crystal, symmetry, theory, volume [Å³ per atom], measured
Na3Ba2NbP4, "P-3m1, trigonal", HSE06 hybrid DFT, 28, -
ZnPt3O7, "Pnma, orthorhombic", r2SCAN meta-GGA, 12, -
NaLiSrMgF6, "P21, monoclinic", r2SCAN meta-GGA, 12, -
Tl5VO5, "P21, monoclinic", r2SCAN+rVV10, 20, -
ErLuTe2, "R-3m, rhombohedral", r2SCAN meta-GGA, 28, -
ZnB12C2, "Imma, orthorhombic", r2SCAN meta-GGA, 7, -
SrHfP2, "R-3m, rhombohedral", r2SCAN+rVV10, 22, -
LuS2, P21/c, vdW-DF3-opt2, 19, -
Ba4HgSi, "P21/m, monoclinic", DFT (PBEsol), 38, -
HfV2O6, C2/m, r2SCAN+U, 14, -
Pt5P5HS5Cl2, Cc, r2SCAN meta-GGA, 21, -
PmMgIr, P21/m, r2SCAN meta-GGA, 21, -
GaAsO4, "Cmmm, orthorhombic", r2SCAN meta-GGA, 10, "GaAsO4 (P3121): volume = 13.61 Å³/atom (173 K, diffraction)"
PaGeSb, "P4/nmm, tetragonal", DFT (PBEsol), 24, -
CoZn3, "I4/mmm, tetragonal", r2SCAN meta-GGA, 13, -
Li4MgHf15N20, "P4/m, tetragonal", r2SCAN meta-GGA, 11, -
RbGaS2, "C2/c, monoclinic", r2SCAN meta-GGA, 27, "volume = 26.01 Å³/atom (293 K, diffraction)"
SrPt4As6, "C2/c, monoclinic", HSE06 hybrid DFT, 20, -
NaInTe2, "I4/mcm, tetragonal", r2SCAN+rVV10, 31, volume = 31.53 Å³/atom (diffraction)
V2CrMnSi, "Cm, monoclinic", r2SCAN meta-GGA, 13, -
BeScAlTiO6, "Pna21, orthorhombic", r2SCAN meta-GGA, 10, -
Na2InAlSn4, "P21, monoclinic", r2SCAN+rVV10, 28, -
PdU2S4, Fdd2, r2SCAN meta-GGA, 22, volume = 21.10 Å³/atom (diffraction)
Pr4BiPdSe3, "Amm2, orthorhombic", r2SCAN+rVV10, 27, -
LiMo3N4, "R3m, rhombohedral", r2SCAN meta-GGA, 10, -
TaReB4, P-6m2, r2SCAN meta-GGA, 10, -
PdTe2, "Pnma, orthorhombic", DFT (PBEsol), 24, "PdTe2 (P-3m1): volume = 23.90 Å³/atom (113 K, diffraction)"
Fe7Ga4Al20, "Pm-3, cubic", r2SCAN meta-GGA, 14, -
In4GaN5, Cmc21, r2SCAN+rVV10, 15, -
SrLaGaSnO6, "Pc, monoclinic", r2SCAN meta-GGA, 13, -
KRuO3, "Pm-3m, cubic", r2SCAN+U, 12, -
CaAlO(BO3), "Ccc2, orthorhombic", HSEsol, 13, volume = 12.89 Å³/atom (diffraction)